the cadmium lead tin sulfide CdPb₂SnS₄ (C2/m) (same cell size and shape as MgPb₂SnS₄) was studied in LC-ωPBE (remark: doubtful: the step to a band edge, which was taken from another method's bands, may not hold here), where its calculated bandgap energy equals 4.41 eV.
AuLi2 (Immm) was studied in PBEsol, where its ΔHf equals -0.44 eV atom⁻¹.
Within SevenNet-0 (machine-learned potential), the indium yttrium sulfide InYS₂ (Cmme) is found to have a volume per atom of 23.3 Å^3/atom.
the Pt-Ni-Cu-Al compound Pt₃Ni₂CuAl₆ (Cmmm) was studied in PET-OMat-S (machine-learned potential) (remark: without LO-TO splitting), where its top zone-centre optical mode equals 382 cm^-1.
Within HSE06, tetragonal SrSnO3 (I4/mcm) (-3.6% uniaxial strain along [110]) is found to have a mean ε_trans of 0.893 %.
GaVO4 (Cmmm) was studied in HSE06, where its calculated direct band gap equals 1.849 eV, its Voigt–Reuss–Hill shear modulus equals 110.6 GPa, its Young's modulus E in the Hill approximation equals 282.2 GPa, its Poisson's ratio from the Hill-averaged bulk and shear moduli equals 0.275, its longitudinal wave velocity of the polycrystalline aggregate equals 8.253 km/s and its polycrystalline shear wave velocity equals 4.596 km/s.
Within r²SCAN, the Zr-Ga-Al compound ZrGaAl₂ (P4/mmm) is found to have an a-axis length of 4.075 Å, a c of 4.081 Å, a volumetric mass density of 5.266 g/cm3 and a nearest-neighbor distance averaged over all atoms of 2.881 Å.
Within SOGGA11, the Ag-Ni-In compound Ag₁₂NiIn₃ (P4/mmm) ([001] axis strained uniaxially by -1.2%) is found to have an electronic DOS in a window of about ±0.4 eV centered on the Fermi energy of 0.384 states/eV per atom.
Within r²SCAN, NbPt3 (Pmmn) (+1% biaxial strain in the (100) plane) is found to have a calculated bandgap energy of 0.00 eV.
Within GW (G0W0 from r²SCAN), SnPtS₂Se₂ (Pm) (same cell size and shape as TiPtS₂Se₂) is found to have a calculated direct band gap of 1.416 eV.
Within PET-OMAD-S (machine-learned potential), Zn₂PSb₃ (Cmc2₁) is found to have a ΔHf of 0.07 eV atom⁻¹.
C18H10Cl2 (P-1) (at 4 GPa) was studied in HSE06+D3(BJ), where its volume per atom equals 8.7 Å^3/atom. Measurements on C18H10Cl2 (P-1) at ambient pressure find a volume of 10.80 Å³/atom (293 K, diffraction).
Cu₂CdSiSe₂Te₂ (C2) was studied in SevenNet-0 (machine-learned potential), where its volume per atom equals 25.8 Å^3/atom.
Within TM, the silver cerium nitride Ag₂CeN₂ (P3̄m1) is found to have an electronic DOS in a window of about ±0.2 eV centered on the Fermi energy of 0.138 states/eV per atom.
the Fe-Pd compound Fe₂Pd₅ (C2/c) ([010] axis strained uniaxially by -2.4%) was studied in EAM (force field), where its volume per atom equals 13.9 Å^3/atom.
Within PBEsol, the gadolinium scandium silicide GdScSi (I4/mmm) ((001) in-plane biaxial strain of +4.5%) is found to have a lattice strain perpendicular to the (001) planes of -2.032 %.
Within HSE06+BSE, Na₂LiSbSe₄ (I4̄) is found to have a binding energy E_bind of the lowest momentum-direct exciton of 0.590 eV.
SnHfBr6 (C2/m) was studied in DSH, where its calculated direct band gap equals 3.793 eV.
Within HSE06+D3(BJ), the vanadium tin platinum selenide VSnPtSe₆ (Cm) (ferromagnetic (010) sheets with alternating magnetization) is found to have a calculated bandgap energy of 0.00 eV.
C₆H₁₆ClN (P31c) (under 1 GPa pressure) was studied in CAM-B3LYP, where its calculated direct band gap equals 10.75 eV.
Within PBEsol, PtS2 (Pnnm) is found to have a calculated bandgap energy of 0.00 eV. When PtS2 (P-3m1) is measured, the band gap is 0.95 eV (layer-type structure).
Within HSE06+D3(BJ), the copper molybdenum chloride Cu₂MoCl₆ (R3̄) (ε_biax = +1.5% in the (0001) plane, all other strains zero) is found to have a total magnetic moment per atom of 0.22 μB/atom.
Within LDA, CuIn₃As₂Se₂ (P4̄m2) is found to have a ΔHf of -0.27 eV atom⁻¹.
the palladium lead germanide Pd₅PbGe (P4/mmm) was studied in r²SCAN, where its bulk modulus B equals 150 GPa.
Within rVV10, C10H10Cl2HgN6O2 (P-1) (at 0.5 GPa) is found to have a calculated bandgap energy of 2.15 eV.
the lanthanum chromium carbide LaCrC₂ (Amm2) (under 2 GPa pressure) was studied in PBEsol+SOC, where its total magnetic moment per atom equals 0.30 μB/atom.
the La-Y-Pt-Cu compound La₂Y₂PtCu₃ (Pmm2) (ordering with Pmm2 symmetry, 75% of pairs unlike) was studied in HSE06, where its calculated bandgap energy equals 0.00 eV.
the mercury magnesium telluride Hg₃Mg₂Te₅ (R3̄m) was studied in PBEsol, where its volumetric mass density equals 7.948 g/cm3, its nearest-neighbor distance averaged over all atoms equals 2.977 Å, its a-axis length equals 4.229 Å, its c equals 52.14 Å and its Mg-site bond length averaged over the 6 nearest neighbours equals 2.957 Å.
Within MACE-MPA-0 (machine-learned potential), Ta₂BSe₂ (R3̄m) (remark: doubtful: it includes the strain energy of another functional's geometry) is found to have a ΔHf of -0.79 eV atom⁻¹.
Within HSE06+D3, C4H8N2O2S (P-1) is found to have a calculated direct band gap of 3.608 eV.
Within PBEsol, the V-Mn-Pd compound V₂MnPd₉ (P4/mmm) (same cell size and shape as Nb₂MnPd₉) is found to have an elastic stiffness coefficient c13 of 123.3 GPa, an elastic stiffness coefficient c33 of 225.1 GPa, an elastic stiffness coefficient c44 of 99.12 GPa, a maximum spin magnetic moment on a single atom of 4.103 μB, a Poisson's ratio from the Hill-averaged bulk and shear moduli of 0.290 and a longitudinal wave velocity of the polycrystalline aggregate of 5.012 km/s.
the lanthanum gallium oxide LaGaO₃ (Imma) was studied in HSE06, where its volume per atom equals 11.7 Å^3/atom. Experiment gives LaGaO3 (Pnma) a volume of 11.74 Å³/atom (diffraction).